DFT results

TaNbRe2 (space group P2/m, monoclinic) / PET-MAD-S 1.6 (machine-learned potential) / atomic volume: 16.1 A^3/atom
ScTaCl8 (space group P2, monoclinic), [010], [100] shear strain component = +2.25% / PET-MAD-S 1.6+D3(BJ) (machine-learned potential) / strain energy: 0.490 meV atom⁻¹ / tangential stress: 0.266 GPa
Ta3Al5 (space group Pmmm) / GGA-PBE / atomic volume: 16.4 A^3/atom
CdZnO2 (space group P3m1, trigonal) / PBEsol+D3 (remark: doubtful: it includes the strain energy of another functional's geometry) / ΔE_f: -1.26 eV/atom
RuCoSi4 (space group R-3m, rhombohedral), at 10 gigapascals / GGA-PBEsol / atomic volume: 13.0 A^3/atom
PbCaSb4O12 (space group P-31m), -2% uniaxial strain along [1-100] / GGA-PBEsol / mean lateral strain ε_lat: 0.744 %
Mn3NiP4O16 (space group Pm, monoclinic) / r²SCAN / net magnetic moment μ: 0.54 Bohr magnetons per atom
Dy2Ni2Sn (space group P4/mbm, tetragonal) / GGA-PBE / ΔE_f: -0.60 eV/atom
CdSn5S6 (space group Pm, monoclinic), -0.75% biaxial strain parallel to (010) / r²SCAN / harmonic mean of the directional hole effective masses: 0.308 m0
WTi2VSe8 (space group Cmm2, orthorhombic) / GGA-PBEsol / near-Fermi-level density of states (DOS, window half-width ≈ 0.4 eV): 0.638 states/eV per atom / near-E_F spin polarization: 10.13 % / largest atomic spin magnetic moment: 0.669 μB
tungsten disulfide (WS2), two-dimensional crystal, -0.5% in-plane biaxial strain / GGA-PBE / VBM depth below vacuum: 5.69 eV
HfNbO4 (space group P21/c, monoclinic) / SevenNet-l3i5 (machine-learned potential) / bulk modulus K: 217 GPa
WMoO6 (space group P4mm, tetragonal), at 1.5 gigapascals / PBE0@PBE / calculated electronic band gap: 2.42 eV
monoclinic indium niobate / GGA-PBE / atomic volume: 12.5 A^3/atom; vs experimental value: volume = 11.96 Å³/atom (diffraction)
L12 ZrIr3 / r2SCAN+SOC / bulk modulus K: 288 GPa
GeSi2N4 (space group P21/m), -3% biaxial strain in the (001) plane, other dimensions held / PET-OMAD-S (machine-learned potential) / strain energy: 33.36 meV atom⁻¹ / direction-averaged in-plane stress σ_ip (positive for tension): -17.02 GPa
Mg4TeSeS2 (space group Cm, monoclinic) / MS2 (remark: doubtful: it includes the strain energy of another functional's geometry) / ΔE_f: -1.34 eV/atom
Pd2GeSi (space group Cm, monoclinic) / PET-OMat-S (machine-learned potential) / bulk modulus K: 132 GPa
ScRh3Co3P4 (space group Pm, monoclinic), -2.4% axial strain in the [010] direction / GGA-PBEsol / calculated electronic band gap: 0.00 eV
Ta6AlSiC4 (space group P-6m2) / r²SCAN / near-Fermi-level density of states (DOS, window half-width ≈ 0.4 eV): 0.314 states/eV per atom
NiCr2Se4 (space group Fd-3m), +0.75% uniaxial strain along [001] / GGA-PBE (remark: doubtful) / net magnetic moment μ: 0.63 Bohr magnetons per atom
Mg5Zn2O7 (space group I4/mmm), +2.4% uniaxial strain along [001] / GGA-PBEsol / calculated direct band gap: 3.010 eV
Au3CuNi2Sn2 (space group Amm2), -1.2% uniaxial strain along [100] / PET-OMat-S (machine-learned potential) / strain energy: 0.570 meV atom⁻¹ / uniaxial stress (tension positive): -0.878 GPa
Au2BrI (space group Amm2, orthorhombic), -2% biaxial strain parallel to (010) / PBE+D3(BJ) / longest I–neighbour distance in the first coordination sphere: 2.656 Å / perpendicular strain ε_⊥ along the (010) normal: 0.685 %